First-principles data

GeTi2O6 in C2, no. 5 was studied in DFT-PBE, where its average volume per atom equals 18 Å³ per atom.

Within EAM (force field), CoNi5Al6 in P2/m, no. 10 (-1.6% (001) biaxial strain) is found to have an average volume per atom of 11 Å³ per atom.

Within DFT-PBE, SiC in R-3m, no. 166 (+0.8% strain applied along the [11-20] axis) is found to have an average volume per atom of 11 Å³ per atom. When unstrained SiC (R3m) is measured, the volume is 10.33 Å³/atom (diffraction).

Within LAK, gamma′-Ni3Al is found to have an average volume per atom of 11 Å³ per atom.

SC16 GaAs (-1.5% (111) biaxial strain) was studied in GFN1-xTB (tight binding), where its average volume per atom equals 22 Å³ per atom. Experimentally, unstrained GaAs (F-43m) has a volume of 22.59 Å³/atom (diffraction).

Within DFT (LDA), HfSnSe4 in P-3m1, no. 164 is found to have an average volume per atom of 24 Å³ per atom.

Within DFT (LDA), PbLaSn2O6 in R32 is found to have an average volume per atom of 14 Å³ per atom.

Hf2TiCN2 in I4mm, no. 107 (-1% (001) biaxial strain) was studied in DFT-PBEsol, where its average volume per atom equals 11 Å³ per atom.

Within DFT-PBE, Mo3C2 in Pnma is found to have an average volume per atom of 11 Å³ per atom.

Within DFT-PBE, HfO2 in P4_2/nmc, no. 137 is found to have an average volume per atom of 11 Å³ per atom. In the lab, HfO2 (P21/c) shows a volume of 11.53 Å³/atom (diffraction).

GaBSb2 in R3m was studied in DFT (LDA), where its average volume per atom equals 22 Å³ per atom.

karrooite (MgTi2O5) in Cmcm was studied in GFN1-xTB (tight binding), where its average volume per atom equals 10 Å³ per atom. As measured, MgTi2O5 (Cmcm) has a volume of 11.37 Å³/atom (diffraction).